## spinel CuRh₂S₄ (Fd3̄m, cubic)
revTPSS results
longitudinal speed of sound: 5.22 km/s
transverse speed of sound: 2.23 km/s
Debye temperature: 292 K

## LaOs4Sb12 (Im-3)
r²SCAN+rVV10 results
longitudinal speed of sound: 4.54 km/s
transverse speed of sound: 2.56 km/s
Debye temperature: 292 K
experiment: Debye temperature 270 K (single crystal, calorimetric, relaxation calorimetry)

## zinc blende aluminum phosphide (F4̄3m, cubic)
vdW-DF3-opt2 results
longitudinal speed of sound: 7.96 km/s
transverse speed of sound: 4.49 km/s
Debye temperature: 538 K
experiment: Debye temperature 687 K (300 K)

## LiSn2As2 (R-3m)
DFT-LDA results
longitudinal speed of sound: 3.60 km/s
transverse speed of sound: 2.03 km/s
Debye temperature: 236 K

## sodium bromate (P2₁3, cubic)
DFT (PBEsol) results
longitudinal speed of sound: 3.96 km/s
transverse speed of sound: 2.30 km/s
Debye temperature: 308 K
experiment: longitudinal speed of sound 3.954 km/s (cubic, single crystal, 298 K, Hill average of single-crystal constants, adiabatic, ultrasonic pulse), transverse speed of sound 2.235 km/s (cubic, single crystal, 298 K, Hill average of single-crystal constants, adiabatic, ultrasonic pulse), Debye temperature 247 K

## calcium tungstate (I4₁/a, tetragonal)
SCAN results
longitudinal speed of sound: 4.83 km/s
transverse speed of sound: 2.50 km/s
Debye temperature: 353 K
experiment: longitudinal speed of sound 4.616 km/s (tetragonal, 293 K, Hill average of single-crystal elastic constants), transverse speed of sound 2.465 km/s (tetragonal, 295 K, Hill average of measured adiabatic single-crystal elastic constants), Debye temperature 349.5 K (tetragonal, 293 K, from elastic constants, Hill average of single-crystal elastic constants)

## LiCa3OsO6 (R-3c)
revPBE results
longitudinal speed of sound: 5.65 km/s
transverse speed of sound: 3.19 km/s
Debye temperature: 450 K

## α-scandium
RPBE results
longitudinal speed of sound: 5.56 km/s
transverse speed of sound: 3.16 km/s
Debye temperature: 354 K
experiment: longitudinal speed of sound 5.57 km/s, transverse speed of sound 3.07 km/s, Debye temperature 360 K (low-temperature value)

## beta-iron(II) selenide (P4/nmm, tetragonal)
r2SCAN meta-GGA results
longitudinal speed of sound: 2.76 km/s
transverse speed of sound: 1.67 km/s
Debye temperature: 173 K
experiment: Debye temperature 210 K (calorimetric, specific heat)

## ε-iron monosilicide
r2SCAN meta-GGA results
longitudinal speed of sound: 7.70 km/s
transverse speed of sound: 4.60 km/s
Debye temperature: 682 K
experiment: Debye temperature 690 K (from elastic constants, ultrasonic elastic constants)

## LuNiC₂ (Amm2, orthorhombic)
r²SCAN+rVV10 results
longitudinal speed of sound: 5.94 km/s
transverse speed of sound: 3.45 km/s
Debye temperature: 503 K
experiment: LuNiC2 (monoclinic CDW superstructure, Cm): Debye temperature 500 K (single crystal, calorimetric, low temperature specific heat)

## beta′-CuZn
vdW-DF2 results
longitudinal speed of sound: 3.70 km/s
transverse speed of sound: 1.53 km/s
Debye temperature: 169 K
experiment: Debye temperature 249 K (β' (CsCl type), from Mössbauer recoilless fraction, about 49 at.% Zn, 67Zn Mössbauer recoilless fraction)

## fcc copper
BEEF-vdW results
longitudinal speed of sound: 4.62 km/s
transverse speed of sound: 2.30 km/s
Debye temperature: 327 K
experiment: longitudinal speed of sound 5.01 km/s (298 K), transverse speed of sound 2.27 km/s (approximate), Debye temperature 310 K (fcc, approximate, temperature dependent)

## hcp ruthenium
revPBE results
longitudinal speed of sound: 6.78 km/s
transverse speed of sound: 3.97 km/s
Debye temperature: 544 K
experiment: longitudinal speed of sound 6.534 km/s (298 K), transverse speed of sound 3740 m/s (hcp), Debye temperature 555 K (compiled low-temperature limit)

## NaCl-type sodium bromide
RPBE results
longitudinal speed of sound: 3.18 km/s
transverse speed of sound: 1.84 km/s
Debye temperature: 196 K
experiment: longitudinal speed of sound 3.33 km/s (298 K), transverse speed of sound 1.912 km/s (NaCl structure, polycrystal, derived from elastic constants and density, VRH average), Debye temperature 224 K (calorimetric, from low-temperature T^3 dependence)

## rock salt sodium fluoride
SCAN results
longitudinal speed of sound: 5.89 km/s
transverse speed of sound: 3.32 km/s
Debye temperature: 476 K
experiment: longitudinal speed of sound 5.663 km/s (NaCl structure, polycrystal, derived from elastic constants and density, VRH average), transverse speed of sound 3.33 km/s (cubic, single crystal, 298 K), Debye temperature 492 K (NaCl structure, from elastic constants, near 0 K)